First-principles data

- Al2 Se2 Sr1 Te2 (Pnc2): r²SCAN bulk modulus 28 GPa
- Ni3S (Cmcm): GGA-PBEsol bulk modulus 165 GPa
- wurtzite zinc selenide (P6₃mc), at a pressure of 3 GPa: PET-OMAD-S (machine-learned potential) bulk modulus 74 GPa [lab value: ZnSe (F-43m) at ambient pressure: bulk modulus 62.4 GPa]
- Al2 Ga2 N3 P1 (Pmm2): GGA-PBEsol bulk modulus 152 GPa